First-principles data

## Mg3Hf3Ni5Pd (Cmm2)
r2SCAN results
volume per atom: 15.6 Å3/atom

## SrAgBi (P6̄m2)
PET-OMat-S (machine-learned potential) results
volume per atom: 31.9 Å3/atom
lab value: SrAgBi (P63/mmc): volume = 29.10 Å³/atom (diffraction)

## MgCd₃Hg₂Se₂Te₄ (P1)
PBEsol results
remark: doubtful: it relaxed to a cell whose proportions differ from the given one's by over 8%
volume per atom: 31.9 Å3/atom

## GdAgTe₂ (P4̄2₁m)
HSE06 results
volume per atom: 30.6 Å3/atom

## ZnCd2S3 (Cmc21)
r2SCAN+D3(BJ) results
volume per atom: 22.9 Å3/atom

## Mo₂IrNi (I4/mmm)
r2SCAN results
volume per atom: 13.9 Å3/atom

## NaLiMgCl₄ (P2/m)
r2SCAN results
volume per atom: 21.7 Å3/atom

## Pd₂CuIn (P4/mmm)
vdW-DF-cx results
volume per atom: 15.2 Å3/atom

## TaWMo₂C₄ (Pmm2)
PBEsol results
volume per atom: 10.5 Å3/atom

## MgCdZnS₃ (R3m)
r2SCAN results
volume per atom: 22.5 Å3/atom

## Li2IrSb (F-43m)
HSEsol results
volume per atom: 14.5 Å3/atom

## InAlP₂ (P4̄m2), +3% biaxial strain parallel to (001)
PBEsol results
volume per atom: 23.3 Å3/atom

## Mg₂LaNbO₆ (I4/m)
HSE06 results
volume per atom: 13.7 Å3/atom

## InSb (P4/nmm)
vdW-DF3-opt1 results
volume per atom: 28.1 Å3/atom
lab value: InSb (F-43m): volume = 33.85 Å³/atom (diffraction)

## Ba₂CaSrTaNbO₉ (P3m1)
AM05 results
volume per atom: 15.3 Å3/atom

## MnCoAl (P4/nmm)
MACE-MPA-0 (machine-learned potential) results
volume per atom: 11.5 Å3/atom